Task: estimate the mBJ result for HfSi2O6 (C2, No. 5).
Answer: theoretical band gap 7.8 eV

Q: What does PBEsol give for MgTe2 (R-3m, No. 166)?
A: The density is 4.789 g/cm³, the mean distance to the nearest neighbour is 2.835 Å, the lattice constant a is 4.503 Å, the lattice constant c is 16.56 Å and the mean distance from the Te site to its first shell of neighbours is 2.784 Å.

Q: What does PBEsol give for CsCl-type RuZr?
A: The volume is 17 Å³ per atom.
As measured, RuZr (Pm-3m) has a volume of 17.16 Å³/atom (diffraction).

Q: What does PBE give for MgCd3Zn4O8 (P3m1) (+1% uniaxial strain along [0001])?
A: The lattice constant a is 3.385 Å, the lattice constant c is 22.66 Å, the density is 5.547 g/cm³, the mean distance to the nearest neighbour is 2.033 Å, the shortest distance from Cd to its first shell of neighbours is 2.185 Å and the longest distance from Cd to its first shell of neighbours is 2.244 Å.

Task: estimate the RPBE result for BeHg3S3Se (R3m, No. 160).
Answer: formation energy -0.3 eV per atom

Task: estimate the PBE result for CsLiClBr (R3m, No. 160) (at 1.5 GPa).
Answer: volume 29 Å³ per atom

Q: What does HSE06 give for Cs2CdPbI6 (Fm-3m, No. 225)?
A: The theoretical band gap is 1.8 eV.

Q: What does LAK give for ordered SnS0.5Se0.5 (R-3m, No. 166) (R-3m configuration, 25% heteroatomic pairs) (remark: doubtful: it includes the strain energy of another functional's geometry)?
A: The energy relative to the R-3m order with 12% unlike pairs is 0.106 meV/atom.

Q: What does MACE-MPA-0+D3(BJ) (machine-learned potential) give for ordered Hf0.5Zr0.5O2 (Pmmn, No. 59) (at 8 GPa)?
A: The volume is 11 Å³ per atom.

Task: estimate the PBEsol result for alpha-cristobalite SiO2 (P4_12_12, No. 92) (+1% (100) biaxial strain) (remark: without LO-TO splitting).
Answer: highest zone-center phonon 1194 cm⁻¹
When unstrained SiO2 (P41212) is measured, the highest zone-centre phonon is 1196 cm⁻¹ (powder, infrared spectroscopy).

Task: estimate the r2SCAN result for InGaAl2As2Sb2 (Pm) (-2.4% biaxial strain in the (001) plane).
Answer: volume 26 Å³ per atom

Task: estimate the PBE result for HfTiVN3 (P3m1, No. 156) (-0.8% (11-20) biaxial strain) (remark: doubtful).
Answer: lattice constant a 3.061 Å, lattice constant c 7.316 Å, density 8.870 g/cm³, mean distance to the nearest neighbour 2.123 Å, shortest distance from V to its first shell of neighbours 2.088 Å and longest distance from V to its first shell of neighbours 2.134 Å

Task: estimate the MACE-MPA-0 (machine-learned potential) result for BaCdSn2O6 (R3).
Answer: lowest optical phonon at the zone centre (negative if imaginary) 98.37 cm⁻¹

Q: What does PBE0 give for ordered Ga0.5Al0.5N (P3m1, No. 156)?
A: The theoretical smallest direct gap is 4.718 eV.

Q: What does PBEsol give for ordered Ga0.5Al0.5Sb (Pm, No. 6) (-1.6% uniaxial deformation along [010])?
A: The volume is 29 Å³ per atom.

Task: estimate the PBE result for ordered InP0.2As0.8 (I-4m2, No. 119).
Answer: density 5.185 g/cm³, mean distance to the nearest neighbour 2.654 Å, lattice constant a 4.349 Å, lattice constant c 30.64 Å and mean distance from the In site to its 4 nearest neighbours 2.660 Å

Q: What does HSE06 give for Ti2Pt2SiGe (P-4m2, No. 115) (-3.6% uniaxial deformation along [100], cell otherwise fixed)?
A: The theoretical band gap is 1.5 eV.

Task: estimate the PBEsol result for CoFe (R-3m, No. 166).
Answer: formation energy 0.1 eV per atom

Task: estimate the PBEsol result for AlGa3N2P2 (P3m1) (+1.6% biaxial strain in the (0001) plane).
Answer: density of states at the Fermi level 0.099 states/eV per atom, energy relative to the unstrained cell 5.258 meV/atom and mean in-plane stress, positive in tension 3.316 GPa

Q: What does revPBE give for RbOH (Cmcm, No. 63) (+1% (001) biaxial strain) (remark: doubtful: it relaxed to a cell whose proportions differ from the given one's by over 8%)?
A: The energy relative to the unstrained cell is 0.368 meV/atom and the mean in-plane stress, positive in tension is 0.258 GPa.

Task: estimate the PBEsol result for VCoSi (F-43m) (-3% biaxial strain in the (001) plane, other dimensions held).
Answer: electron effective mass 0.24 electron masses

Q: What does PBE give for cubic double perovskite Sr2ZnMoO6 (-1% uniaxial deformation along [001])?
A: The energy relative to the unstrained cell is 0.654 meV/atom and the uniaxial stress, positive in tension is -1.450 GPa.

Task: estimate the rSCAN result for wurtzite SiC (remark: doubtful: it includes the strain energy of another functional's geometry).
Answer: energy relative to the R3m structure 4.09 meV/atom

Q: What does PBE give for ZrGeO4 (Cmmm, No. 65) (+2% uniaxial deformation along [100])?
A: The theoretical band gap is 1.4 eV.